YSc2InN4 [I-4m2], -0.75% biaxial strain in the (001) plane by r²SCAN -> frequency of the lowest Γ-point optical mode (negative values denote imaginary frequencies) 146.0 cm^-1
CsCl-type lithium chloride by PET-OMAD-S+D3(BJ) (machine-learned potential) -> formation energy from the elements -1.70 eV atom⁻¹ [expt.: LiCl (cubic, Fm-3m): formation enthalpy = -408.4 kJ/mol (298 K)]
Cu<sub>2</sub>GaScO<sub>4</sub> [P-3m1, No. 164], with the lattice vectors of Cu<sub>2</sub>GaAlO<sub>4</sub> by GGA-PBEsol -> frequency of the lowest Γ-point optical mode (negative values denote imaginary frequencies) 21.52 cm^-1, ⟨ε<sub>∞</sub>⟩ 6.545
AgO<sub>4</sub>I [I-42m, No. 121], (001) in-plane biaxial strain of +1.6% by PBE+D3 -> cell volume per atom 17.0 Å³/atom [expt.: unstrained AgO4I (I41/a): volume = 14.51 Å³/atom (diffraction)]
K<sub>2</sub>ReBr<sub>6</sub> (potassium hexabromorhenate(IV)) [Fm-3m, No. 225], with the lattice vectors of K<sub>2</sub>ReCl<sub>6</sub> by PET-OMat-S (machine-learned potential) -> G<sub>H</sub> 11.06 GPa, VRH Young's modulus 29.73 GPa, elastic constant C<sub>11</sub> 40.76 GPa, elastic constant C<sub>12</sub> 27.30 GPa, elastic constant C<sub>44</sub> 15.42 GPa, ν (Hill average) 0.344
fcc hafnium by AM05 -> cell volume per atom 21.5 Å³/atom [expt.: Hf (P63/mmc): volume = 22.35 Å³/atom (diffraction)]
K<sub>3</sub>Ta<sub>2</sub>NbO<sub>9</sub> [P4/mmm, No. 123], sheared by +2.25% between the [100] and [001] axes by r²SCAN -> strain energy E<sub>s</sub> 2.119 meV atom⁻¹, shear component of the stress tensor 2.375 GPa
BiS<sub>2</sub> (bismuth disulfide) [P-3m1, No. 164] by DFT-LDA (remark: doubtful: it includes the strain energy of another functional's geometry) -> formation energy from the elements -0.19 eV atom⁻¹
Hf<sub>2</sub>ZrRuN<sub>4</sub> [Pmmm, No. 47] by GGA-PBE -> density 11.03 g cm⁻³, mean NN distance 2.220 Å, unit-cell edge length a 3.225 Å, b-axis length 4.562 Å, unit cell dimension c 6.197 Å, mean Zr-site bond distance (CN = 6) 2.269 Å
AlN (aluminum nitride), ultrathin sheet, uniaxially strained by -0.8% along a shortest lattice vector by PBE0@PBE -> calculated bandgap energy 4.83 eV
Mg<sub>7</sub>PbSe<sub>6</sub>Te<sub>2</sub> [Amm2, No. 38], uniaxially strained by +1.2% along [001] by GGA-PBEsol -> cell volume per atom 29.3 Å³/atom
SnSi<sub>6</sub>Ge<sub>7</sub> [R3, No. 146], (0001) in-plane biaxial strain of -0.8% by vdW-DF2 -> calculated bandgap energy 0.79 eV
KCrAs<sub>2</sub>O<sub>7</sub> [C2, No. 5] by GGA-PBE -> net magnetization 0.27 μB per atom
CoNiGeSi [P2<sub>1</sub>, No. 4], (001) in-plane biaxial strain of -2% by PET-OMat-S (machine-learned potential) -> cell volume per atom 11.7 Å³/atom
LiGaO2 [Pna21] by GGA-PBE -> cell volume per atom 11.2 Å³/atom [expt.: volume = 10.75 Å³/atom (diffraction)]
HfNb<sub>3</sub>O<sub>8</sub> [R-3m, No. 166] by MACE-MPA-0 (machine-learned potential) -> elastic constant C<sub>44</sub> 122.2 GPa